Task: estimate the DFT-PBEsol result for the (100) surface of MnP (space group Pnma) (7.7 Å film).
Answer: electron work function 4.9 eV

Task: estimate the DFT-PBE result for the (110) surface of B2 PdAl (space group Pm-3m) (10.8 Å film).
Answer: electron work function 4.7 eV

Task: estimate the DFT-PBEsol result for the (0001) surface of Nb2WMo2 (space group R-3m) (13.8 Å film).
Answer: electron work function 4.0 eV

Q: What does DFT-r2SCAN give for the (100) facet of Ti2SiGe (space group Pmn21) (9.2 Å slab)?
A: The electron work function is 3.9 eV.

Task: estimate the DFT-PBEsol result for the (10-10) surface of Hf2ZrC3 (space group P-3m1) (8.5 Å film).
Answer: electron work function 3.9 eV

Task: estimate the vdW-DF-cx result for a sheet of NbSe2 (space group P63/mmc) (2 layers).
Answer: electron work function 5.7 eV
Experiment gives NbSe2 (P63/mmc) a work function of 5.9 eV.

Q: What does DFT (LDA) give for the (101) facet of Zr2Si (space group I4/mcm) (8.2 Å slab)?
A: The electron work function is 3.1 eV.

Q: What does r2SCAN+rVV10 give for a Mg_Bi center (site 2 of 2) in a sheet of Bi2InSbS2Te4 (site fraction 1/4) (remark: doubtful)?
A: The electron work function is 5.8 eV.

Q: What does DFT-PBE give for a (010)-oriented film of TaMo (around 9 Å thick, {110} surface in the parent cubic setting, substitutional W on the outermost Ta sites)?
A: The electron work function is 4.6 eV.

Task: estimate the r2SCAN+D3(BJ) result for the (0001) facet of rhombohedral Bi (15.5 Å slab).
Answer: electron work function 4.2 eV
Measurements on Bi (R-3m) find a work function of 4.22 eV (relatively uncertain value, photoemission).

Q: What does DFT-PBE give for the (001) facet of Zr2TiN3 (space group I4/mmm) (6.8 Å slab)?
A: The electron work function is 2.1 eV.

Q: What does DFT-PBE give for a (110)-oriented film of TaNb3 (thickness ~12 Å, Au replacing the outermost Nb atoms)?
A: The electron work function is 4.6 eV.

Q: What does revPBE+D3 give for the (100) facet of Au3In (space group Pmmn) (4.7 Å slab)?
A: The electron work function is 4.3 eV.

Task: estimate the rev-vdW-DF2 result for an atomically thin sheet of 1T-TiSSe (1L).
Answer: electron work function 5.6 eV

Task: estimate the DFT-PBE result for the (11-20) facet of GaVC2 (space group P3m1) (8.4 Å slab).
Answer: electron work function 4.2 eV

Task: estimate the RPBE result for the (10-10) facet of Ti2CN (space group P-3m1) (10.4 Å slab).
Answer: electron work function 2.8 eV

Q: What does AM05 give for the (10-10) facet of ε-TaN (space group P-62m) (12.0 Å slab)?
A: The electron work function is 4.0 eV.
Measurements on TaN (phase not stated) find a work function of 4.3 eV (film, approximate, gate metal).

Q: What does DFT-r2SCAN give for the (111) facet of ThTl3 (space group Pm-3m) (11.0 Å slab) (remark: doubtful)?
A: The electron work function is 3.7 eV.

Q: What does DFT-r2SCAN give for the (010) facet of TaW2Mo (space group Cmm2) (4.5 Å slab)?
A: The electron work function is 4.6 eV.

Q: What does DFT-PBE give for the (010) facet of ZrSiC2 (space group Pmc21) (18.7 Å slab)?
A: The electron work function is 3.3 eV.

Q: What does PW91 give for a (100)-oriented film of LiAl3 (roughly 10 angstroms thick)?
A: The electron work function is 4.1 eV.

Q: What does DFT-PBEsol give for the (10-10) facet of RhB (space group P63/mmc) (8.7 Å slab)?
A: The electron work function is 4.4 eV.

Q: What does DFT-PBE give for the (100) facet of MgNi2P (space group Pnma) (16.0 Å slab)?
A: The electron work function is 3.5 eV.

Task: estimate the DFT (LDA) result for the (101) facet of TiSb2 (space group I4/mcm) (10.8 Å slab).
Answer: electron work function 4.6 eV

Q: What does DFT-PBEsol give for the (11-20) facet of Sn2Si3C2Ge3 (space group R3m) (3.7 Å slab)?
A: The electron work function is 4.5 eV.

Task: estimate the DFT (LDA) result for the (11-20) facet of CoCuSn2 (space group P-3m1) (6.0 Å slab).
Answer: electron work function 4.7 eV

Q: What does r2SCAN+D4 give for the (311) surface of Mg (space group Fm-3m) (6.8 Å film)?
A: The electron work function is 3.6 eV.
In the lab, Mg (P63/mmc) shows a work function of 3.68 eV (polycrystal, photoelectric).

Q: What does DFT (LDA) give for the (10-10) facet of Ba2TiNbS6 (space group P-3m1) (17.3 Å slab)?
A: The electron work function is 3.9 eV.

Task: estimate the r2SCAN+rVV10 result for a (001) film of AuNiSn (about 12 Å thick).
Answer: electron work function 4.6 eV

Task: estimate the DFT-PBEsol result for the (100) facet of ε-Cu3Sn (space group Pmmn) (4.3 Å slab).
Answer: electron work function 4.6 eV

Q: What does DFT-PBE give for the (100) facet of ZrGa3 (space group I4/mmm) (3.9 Å slab)?
A: The electron work function is 4.0 eV.

Task: estimate the DFT-PBEsol result for the (110) facet of RuCo3Al4 (space group P4/mmm) (8.1 Å slab).
Answer: electron work function 4.9 eV